Simulation summary

Q: What does r2SCAN meta-GGA give for Ca1 Co4 Nd2 Sr1 (space group Pmm2, no. 25)?
A: The cell volume per atom is 24 Å³ per atom.

Task: estimate the r2SCAN+U result for Co1 F6 Nb1 (space group I4/m, no. 87).
Answer: cell volume per atom 13 Å³ per atom

Task: estimate the r2SCAN meta-GGA result for Cu2 Ni1 S4 Si1 (space group Fmm2, no. 42).
Answer: cell volume per atom 17 Å³ per atom

Q: What does r2SCAN+rVV10 give for Hf4S5 (space group Cm)?
A: The cell volume per atom is 18 Å³ per atom.

Q: What does r2SCAN+rVV10 give for Ir1 S4 Sn1 (space group C2/m, no. 12)?
A: The cell volume per atom is 23 Å³ per atom.

Q: What does r2SCAN meta-GGA give for Ag2ZnRuO4 (space group C2/c)?
A: The cell volume per atom is 13 Å³ per atom.

Task: estimate the r2SCAN meta-GGA result for Be2 In1 N5 Si2 (space group P21, no. 4).
Answer: cell volume per atom 10 Å³ per atom

Q: What does r2SCAN meta-GGA give for Ca1 Cl6 Sn1 (space group R-3, no. 148)?
A: The cell volume per atom is 27 Å³ per atom.

Task: estimate the r2SCAN meta-GGA result for Cu2Ga5O2N (space group Cc).
Answer: cell volume per atom 14 Å³ per atom

Q: What does r2SCAN meta-GGA give for B1 Co1 Fe3 Lu1 (space group P6/mmm, no. 191)?
A: The cell volume per atom is 13 Å³ per atom.

Q: What does r2SCAN meta-GGA give for half-Heusler NbRuSb (space group F-43m, no. 216)?
A: The cell volume per atom is 19 Å³ per atom.

In experiments on GeS (Pnma), the volume is 20.54 Å³/atom (diffraction).
Task: estimate the r2SCAN+rVV10 result for orthorhombic GeS (space group Pnma, no. 62).
Answer: cell volume per atom 21 Å³ per atom